We ran PBEsol on Co₃Ni (space group P6₃/mmc, No. 194) and found that its volume is 10.3 Å³/atom.
When PdSi (space group Pm-3m) is calculated with PBE, the volume is 14.4 Å³/atom. When PdSi (Pnma) is measured, the volume is 14.51 Å³/atom (diffraction).
We ran PBEsol on Si₃GeSn₂ (space group Imm2, No. 44) (uniaxially strained by -0.8% along [001]) and found that its volume is 24.7 Å³/atom.
We ran MACE-MPA-0 (machine-learned potential) on MgCd₂Zn₂O₅ (space group C2/m, No. 12) (uniaxially strained by -0.75% along [100]) and found that its volume is 11.5 Å³/atom.
We ran GFN1-xTB (tight binding) on Ga₈N₇As (space group F4̄3m, No. 216) and found that its volume is 14.1 Å³/atom.
We ran PBE+U on CsRbCoF₄ (space group Pnma, No. 62) and found that its volume is 21.8 Å³/atom.
We ran PBEsol on TeO₂ (space group P2₁2₁2₁, No. 19) and found that its volume is 14.9 Å³/atom. When TeO2 (P212121) is measured, the volume is 15.23 Å³/atom (diffraction).
We ran r2SCAN on Sn₃Si₃N₈ (space group P6̄, No. 174) and found that its volume is 13.1 Å³/atom.
We ran PBEsol on Cd₄Zn₂SSe₅ (space group P3m1, No. 156) (biaxial ε_∥ = -1.5%, (0001) plane) and found that its volume is 25.2 Å³/atom.
When HfMoN₂ (space group P6̄m2, No. 187) (biaxial ε_∥ = +1.5%, (112̄0) plane) is calculated with RPBE, the volume is 11.2 Å³/atom.
When Zn₂TeSe (space group P3m1, No. 156) is calculated with MACE-MPA-0 (machine-learned potential), the volume is 26.8 Å³/atom.
When Co3Cu3Al2 (space group Fmmm) is calculated with MACE-MPA-0 (machine-learned potential), the volume is 11.7 Å³/atom.